Simulation summary

According to SevenNet-l3i5 (machine-learned potential), Zn2InN in R-3m has a cell volume per atom of 16 Å³/atom. At the HSE03 level, Y3GaSe2 in Immm (+2% biaxial strain in the (001) plane) shows a cell volume per atom of 25 Å³/atom. At the rev-vdW-DF2 level, MgI2 in R-3m shows a cell volume per atom of 34 Å³/atom. When MgI2 (P-3m1) is measured, the volume is 34.18 Å³/atom (150 K, diffraction). At the RPA@r²SCAN level, MgK2ZnH5F in I4mm (remark: doubtful: the cell and its end members may not have kept one structure) shows a ΔH_mix relative to MgK2ZnF6 (Fm-3m) and MgK2ZnH6 (Fm-3m) of -1.971 meV per atom.